1. F8 Mg1 Sr1 Zn2(1 0 0) surface [Cmmm], d_slab = 10.1 Å: r²SCAN ionisation energy 8.7 eV
2. Co1 Mo5 Ta6(0 0 1) surface [Immm], d_slab = 6.7 Å: optPBE-vdW (remark: doubtful: it includes the strain energy of another functional's geometry) surface formation energy 2.9 J/m²
3. Hf3 Ir12 Sc1 [P4/mmm], neutral V_Ir (site 4 of 5), 32-site supercell: HISS density of states N(E) averaged over approximately E_F ± 0.4 eV 0.518 states/eV per atom
4. Ag3 S2 Sb1 Se2 [C2], Br_S, 1/8 substitution: BLYP (remark: doubtful: it includes the strain energy of another functional's geometry) energy of substitution -0.5 eV
5. ordered Hf0.5Zr0.5S0.75Se1.25 [P1], neutral V_S (site 3 of 3), 24-site supercell: HSE06+D3(BJ) (remark: doubtful: the moment doesn't fit the electron count, so bands are partly filled on this k-mesh) calculated width of the largest electronic gap close to E_F 0.211 eV, calculated gap between the highest occupied and lowest unoccupied levels 0.000 eV, net spin magnetic moment per cell 1.5 Bohr magnetons, highest spin magnetic moment among all atomic sites 0.323 Bohr magnetons
6. Ag9 Cu1 [P4/m]: EAM (force field) incompressibility 107 GPa
7. Cu1 Mg4 Zn1, thin (100)-oriented layer, approx. thickness 13 Å, Cd instead of the outermost Mg: HSE06 electron work function 3.9 eV
8. Fe13 Ge3 [Pm-3m], Au_Ge, 1/6 substitution: r²SCAN a-axis length 5.804 Å, mean dopant-site bond length (CN = 8) 2.581 Å, change in average atomic volume 1.972 %
9. ordered ZnSn0.5Si0.5As2 [I-42m]: HISS calculated band gap 1.0 eV
10. Bi1 F6 Rb3 [R3], neutral O_i, 30 atoms per supercell, pure elements as reference: PBEsol E_form 2.4 eV
11. Ca2 Nb3 O8 [C2/m]: HSE06 density of states N(E) averaged over approximately E_F ± 0.4 eV 0.170 states/eV per atom
12. Cu2CdGeSSe3 [Cm], (010) surface, 12.0 Å film: r2SCAN+D3(BJ) conduction band minimum below the vacuum level 4.5 eV
13. La3 Sc1 Sn12 [P4/mmm], neutral N_i, 32-site supercell: r²SCAN maximum atomic displacement in the host lattice 0.312 Å
14. Mn4 Nb1 Zr1(10-10) surface [P-3m1], d_slab = 4.2 Å: PET-OMat-S (machine-learned potential) surface formation energy 2.4 J/m²
15. S2 Se5 Zn7 [Cm], neutral V_Zn (site 6 of 7), 42-site supercell: r²SCAN mean outward displacement of first-shell atoms from the defect site 0.042 Å, maximum atomic displacement in the host lattice 0.113 Å
16. 1T-hafnium disulphide [P-3m1]: DSH calculated width of the largest electronic gap close to E_F 2.038 eV, calculated gap between the highest occupied and lowest unoccupied levels 2.038 eV [measured: band gap 1.99 eV (1T, CdI2-type, 300 K, optical absorption)]